Band gap: theory against experiment

SrCu2O2 (I41/amd): expt.: 3.3 eV (tetragonal, direct); 3.34 eV (optical gap, at an unstated temperature, by spectroscopic ellipsometry, on a polycrystal) | calculated: HSE06 hybrid DFT 3.19 eV; DFT (PBE) 1.78 eV; GW (G0W0 from PBEsol) 2.52 eV; DFT-LDA 1.75 eV; DFT (PBEsol) 1.73 eV
alpha-TeO2: expt.: 3.69 eV (powder, 295 K, diffuse reflectance); 3.75 eV (optical gap, α) | calculated: DFT (PBEsol) 2.82 eV; r2SCAN meta-GGA 3.43 eV; PBE0 4.87 eV; DFT (PBE) 2.80 eV; GW (G0W0 from r²SCAN) 4.56 eV
1T'-TaTe2: expt.: 0 eV (metallic, no gap) | calculated: DFT-LDA 0.00 eV; r2SCAN meta-GGA 0.00 eV; optB88-vdW 0.00 eV; DFT (PBEsol) 0.00 eV; DFT (PBE) 0.00 eV
Gd2O2Se (P-3m1): expt.: 3.6 eV (powder) | calculated: DFT (PBEsol) 1.28 eV; HSE06 hybrid DFT 3.20 eV; DFT (PBE) 1.34 eV; WC 1.19 eV; r2SCAN meta-GGA 2.46 eV